formula  symmetry  system  functional  remark  result  experiment
ZnPo  P6_3mc, no. 186  +1% biaxial strain in the (0001) plane  DFT-LDA  -  energy relative to the unstrained cell 1.868 meV/atom; mean in-plane stress, positive in tension 0.934 GPa  -
Ga2Nb2ZrHf  P4/nmm, no. 129  -  r²SCAN  -  formation energy -0.5 eV/atom  -
C10H10O2S2  C2/c, no. 15  -  HSE06+D3  -  lattice constant a 22.39 Å; lattice constant b 5.290 Å; lattice constant c 9.118 Å; density 1.486 g/cm³; mean distance to the nearest neighbour 1.180 Å; β of the conventional cell 110.4 °  a = 22.175, b = 5.392, c = 9.083 Å (single crystal, 153 K, single-crystal X-ray diffraction, on the paper's own axes)
Al5RuSc  P4/mmm, no. 123  -  LAK  -  density of states within about 0.2 eV of the Fermi level 0.344 states/eV per atom  -
Nb2WV2  R-3m, no. 166  -  LAK  -  density of states within about 0.2 eV of the Fermi level 1.242 states/eV per atom  -
hexagonal WC  -  +1.5% uniaxial strain along [11-20]  HSE12s  -  calculated band gap 0.0 eV  unstrained WC (P-6m2): band gap 0 eV (a metal, no gap)
W2AlCuO8  P-3m1, no. 164  -  AM05  -  mean electron effective mass 2.12 m_e  -
Cu4Co8Nb3Hf  Pm-3m, no. 221  -  r²SCAN  -  formation energy 0.0 eV/atom  -
InLi2AgF6  R3, no. 146  -  evGW0@r²SCAN  -  calculated band gap 5.8 eV  -
GaNi2Mg  P4/mmm, no. 123  -  MACE-MPA-0 (machine-learned potential)  -  energy relative to the Fm-3m order 20.32 meV/atom  -
MgCd3SSe3  P3m1  -  HSE  -  calculated band gap 2.0 eV  -
BiInLiCs  R3m, no. 160  -  GGA-PBEsol  -  volume 36 Å³/atom  -
Zr27O49  P3m1, no. 156  +0.8% biaxial strain in the (11-20) plane  GGA-PBEsol  -  energy relative to the unstrained cell 1.539 meV/atom; mean in-plane stress, positive in tension 2.686 GPa  -
Ag12Mn3Sc  P4/mmm, no. 123  -  MACE-MPA-0 (machine-learned potential)  not the ground state; without LO-TO splitting  highest zone-center phonon frequency 170 cm-1  -
Ag4Sn  C2/m  +1.2% biaxial strain in the (100) plane  MACE-MPA-0 (machine-learned potential)  doubtful  energy relative to the unstrained cell 0.937 meV/atom; mean in-plane stress, positive in tension 0.624 GPa  -
Sc2InN  R-3m  -  GGA-PBEsol  -  volume 17 Å³/atom  -